When SiCl4 (#217) (at 0.5 GPa) is calculated with r2SCAN+D3(BJ), the hole mass (harmonic mean over directions) is 1.873 m_e.

When Rh5Ge (#12) (+1.5% biaxial strain in the (001) plane) is calculated with r2SCAN meta-GGA, the volume is 14 Å³ per atom.

When PbTi3O7 (P21/m) (+1.5% uniaxial strain along [010]) is calculated with HSE06 hybrid DFT, the computed band gap is 3.3 eV.

When ordered CsAl0.5In0.5C2O6 (#2) is calculated with SevenNet-0 (machine-learned potential) (remark: without LO-TO splitting), the highest zone-center phonon is 1497 cm⁻¹.

We ran MACE-MPA-0 (machine-learned potential) on In2PbMnCl6 (R-3) and found that its bulk modulus is 24 GPa.

We ran LAK on ZrNH (#93) (remark: doubtful: it includes the strain energy of another functional's geometry) and found that its energy relative to the F-43m order is 238.8 meV/atom.

When C4H5N3O2 (#1) (-1% uniaxial strain along [010]) is calculated with HSE06+D3, the computed smallest direct gap is 3.365 eV, the hole mass (harmonic mean over directions) is 1.601 m_e, the energy relative to the unstrained cell is 0.293 meV/atom and the uniaxial stress, positive in tension is -0.347 GPa.

We ran HSE06 hybrid DFT on In3GaAl3P7 (#160) (-1% biaxial strain in the (0001) plane) and found that its strain normal to the (0001) plane is 0.542 %.

We ran G0W0+BSE on GeCl3 (#148) (at 1 GPa) and found that its median energy of the optical transitions is 10.87 eV.

When C6H2B2Cl2O4 (#2) (at 2 GPa) is calculated with DFT-LDA, the computed smallest direct gap is 3.251 eV.

When Ta4RuAu (P4/mmm) is calculated with r2SCAN meta-GGA, the density of states within about 0.2 eV of the Fermi level is 0.963 states/eV per atom.

We ran PBEsol+D3 on CsPbInBr5Cl (#1) and found that its electron effective mass is 1.18 electron masses.

When gamma-WO3 (+1.5% biaxial strain in the (010) plane, other dimensions held) is calculated with DD-RSH-CAM+SOC, the computed smallest direct gap is 3.198 eV. Experimentally, unstrained WO3 (P21/c) has a smallest direct gap of 3.5 eV (direct optical gap, photoelectrochemical).

When C3Cl3N3 (#15) (at 8 GPa) is calculated with HSE06+D3, the computed band gap is 4.7 eV.

When Y2ScAlO6 (#148) (-0.8% uniaxial strain along [0001]) is calculated with GGA-PBEsol, the lowest optical phonon at the zone centre (negative if imaginary) is 120.9 cm⁻¹, the mean electronic relative permittivity is 4.522, the long-wavelength refractive index (mean over directions) is 2.127 and the birefringence (extraordinary less ordinary index) is -0.131.

When CsRb2ReO4 (#121) is calculated with GGA-PBEsol (remark: without LO-TO splitting), the highest zone-center phonon is 847 cm⁻¹.

When brownmillerite Ba2In2O5 is calculated with r2SCAN meta-GGA, the volume is 17 Å³ per atom. When Ba2In2O5 (Ima2) is measured, the volume is 16.97 Å³/atom (diffraction).

We ran GGA-PBEsol on Fe3Pt2Ni (#12) (at 6 GPa) and found that its magnetic moment is 1.6 μB per atom.

When Ti2NbCo6Ni3 (R3m) is calculated with HSE06 hybrid DFT, the computed band gap is 0.0 eV.

When Hf3TiBi2As2 (P-3m1) (P-3m1 order with 50% unlike pairs) is calculated with PET-MAD-S 1.6 (machine-learned potential), the formation energy is -0.7 eV per atom.

We ran HSE06 hybrid DFT on Eu2Zn7Al (#115) (+2% uniaxial strain along [110]) (remark: doubtful) and found that its density of states within about 0.2 eV of the Fermi level is 0.462 states/eV per atom and its energy relative to the unstrained cell is 1.200 meV/atom.

We ran GGA-PBEsol on fergusonite CeNbO4 and found that its formation energy is -3.1 eV per atom.

When Co9AgCu2 (P-1) is calculated with EAM (force field), the volume is 12 Å³ per atom.

We ran GGA-PBEsol on Pd4Ag2ZnGa (#123) and found that its lowest optical phonon at the zone centre (negative if imaginary) is 106.8 cm⁻¹.

When hexagonal WC (P-6m2) (-1.5% biaxial strain in the (11-20) plane) is calculated with HSEsol, the computed band gap is 0.0 eV. As measured, unstrained WC (P-6m2) has a band gap of 0 eV (a metal, no gap).

When TiNb3S6Se2 (R-3m) is calculated with PET-OMAD-S (machine-learned potential), the lowest optical phonon at the zone centre (negative if imaginary) is 92.68 cm⁻¹.

When Cd2Ge3 (#12) is calculated with optB86b-vdW, the density of states within about 0.2 eV of the Fermi level is 0.460 states/eV per atom.

We ran MS-B86bl on HfTi3Ge2 (P-3m1) (remark: doubtful: the average over energy may be far from the value at the Fermi level itself, and can even change the other way) and found that its density of states within about 0.4 eV of the Fermi level is 0.689 states/eV per atom.

We ran WC on Rh3Au (#65) (remark: doubtful: it includes the strain energy of another functional's geometry) and found that its formation energy is 0.2 eV per atom.

We ran GGA-PBEsol on Co (#225) and found that its elastic constant C12 is 202.5 GPa, its elastic constant C44 is 171.3 GPa, its largest spin moment on one atom is 1.690 μB, its Poisson's ratio (Hill average) is 0.292, its longitudinal speed of sound in a polycrystal is 6.598 km/s and its transverse speed of sound in a polycrystal is 3.574 km/s. When it is measured, the C12 is 160 GPa (298 K), the C44 is 92 GPa (298 K) and the Poisson's ratio is 0.337 (β (fcc), 298 K). When Co (P63/mmc) is measured, the transverse speed of sound is 3000 m/s, or 3 km/s. When Co (cubic close-packed (fcc), nanocrystalline, Fm-3m) is measured, the ordered moment is 1.8 μB (film, 21.6 nm, for Co, 300 K, SQUID magnetometry). When Co (hcp, P63/mmc) is measured, the longitudinal speed of sound is 5730 m/s (293 K).

When AuInGeSe2S2 (C2) (-0.8% uniaxial strain along [100]) is calculated with r2SCAN meta-GGA, the computed band gap is 1.2 eV.

When Sc2GeSe4 (#12) is calculated with HSE06 hybrid DFT, the mean distance from the Se site to its first shell of neighbours is 2.758 Å.